Calculated properties

optB88-vdW predicts that a nanosheet of TaSnSe4 (P2/m, monoclinic) (N = 2 layers) has a D(E) averaged from about 0.2 eV below to about 0.2 eV above EF of 0.407 states/eV per atom.
When WSSe (P3m1) is measured, the optical gap is 1.89 eV (film, 1 layer, 4 K, reflectance contrast and photoluminescence). HSE06@PBE gives a sheet of WSSe (P3m1) (2 layers) a calculated band gap of 1.51 eV.
PBE gives an aluminum substitutional on tin in SnSi2C3 (P3m1, trigonal) (1 out of 4) a unit cell dimension a of 3.220 angstrom, a unit cell dimension c of 8.036 angstrom, a mean distance between the dopant and its 4 nearest neighbours of 1.993 angstrom and a relative change in volume per atom of -3.125 %.
PBE gives the (100) face of HfZrGe2 (Pmmn, orthorhombic) (d_slab = 6.0 Å) a work function φ of 4.04 eV.
PBE predicts that the (110) face of KAg3Se2 (C2/m, monoclinic) (d_slab = 8.5 Å) has a mean nearest-neighbour distance of 2.638 angstrom, a distance between the top and bottom atomic planes of the slab of 8.608 angstrom and a minimum interatomic distance of 2.495 angstrom.
PBE predicts that Y2Sc2InN5 (C2/m, monoclinic) has a formation enthalpy of -1.33 eV atom⁻¹.
Experiment gives Zr (P63/mmc) a work function of 4.05 eV (thermionic). revPBE predicts that the (0001) face of alpha-zirconium (d_slab = 12.9 Å) has a work function φ of 4.10 eV.
PBE gives YScInN3 (Amm2, orthorhombic) a formation enthalpy of -1.02 eV atom⁻¹.
r²SCAN predicts that the (110) face of rock-salt barium telluride (Fm-3m, cubic) (d_slab = 22.6 Å) (remark: doubtful: it includes the strain energy of another functional's geometry) has an E_surf of 0.57 J m-2.
BLYP gives the (110) face of Pb6S5Se (P2/m, monoclinic) (d_slab = 3.7 Å) an ionization potential (IP) of 3.90 eV.
HSE06@PBE predicts that SnMoO5 (P2_1/m, monoclinic) has a calculated smallest direct gap of 4.555 eV.
In the lab, HfO2 (phase not stated) shows an electron affinity of 2.5 eV. HSEsol predicts that the (001) surface of monoclinic HfO2 (P21/c) (7.8 Å film) (remark: doubtful: the cells may differ in a second way, such as a distortion that only some of them made, so their differences needn't come from the stated change) has an electron affinity of 2.64 eV.
GFN1-xTB (tight binding) predicts that a neutral Mo vacancy in MoSi3C4 (P3m1) (32-atom cell) (remark: doubtful: the average over energy may be far from the value at the Fermi level itself, and can even change the other way) has a D(E) averaged from about 0.4 eV below to about 0.4 eV above EF of 0.288 states/eV per atom.
HSE06@PBE gives the (110) surface of BN (F-43m) (9.0 Å film) an ionization potential (IP) of 7.58 eV.
PBE gives In6P5As (Cm) a me* of 0.04 m_0.
HSE06@PBE gives the (100) surface of RbNaLi2O2 (Pmn21) (5.2 Å film) a calculated smallest direct gap of 2.725 eV.
SevenNet-0 (machine-learned potential) predicts that the (11-20) face of PbCdTe2 (R-3m, rhombohedral) (d_slab = 4.4 Å) has an E_surf of 0.07 J m-2.
PBEsol+D3(BJ) gives a nanosheet of In2Ga4SeS5 (Cm, monoclinic) (1L) a calculated smallest direct gap of 1.948 eV.
LDA predicts that a nanosheet of 1T-SnSSe (N = 3 layers) (remark: doubtful) has an ionization potential (IP) of 6.00 eV.
Experimentally, undoped NaCl (Fm-3m) has a band gap of 9.0 eV (approximate, optical absorption). HSE06@PBE predicts that a bromine substitutional on chlorine in table salt (1 out of 16) has a calculated maximum gap around the Fermi energy of 6.304 eV and a calculated energy gap between occupied and unoccupied states of 6.304 eV.
PBE predicts that the (10-10) face of Pb2CGe (P6_3mc, hexagonal) (d_slab = 7.1 Å) has a mean nearest-neighbour distance of 2.439 angstrom, a distance between the top and bottom atomic planes of the slab of 6.090 angstrom and a minimum interatomic distance of 2.193 angstrom.
LDA gives Ti4CN3 (Pm-3m, cubic) a D(E) averaged from about 0.4 eV below to about 0.4 eV above EF of 0.357 states/eV per atom.
r²SCAN predicts that Cd4ZnHgTe6 (Pm, monoclinic) has a mass per unit volume of 6.010 g/cm³, a mean nearest-neighbour distance of 2.776 angstrom, a unit cell dimension a of 7.947 angstrom, a b-axis lattice constant of 4.581 angstrom, a unit cell dimension c of 11.24 angstrom and an angle β between the conventional lattice vectors a and c of 90.07 °.
PBEsol+D3 predicts that the (100) face of SrCdGeTe4 (P-42m, tetragonal) (d_slab = 21.0 Å) has an ionization potential (IP) of 5.39 eV.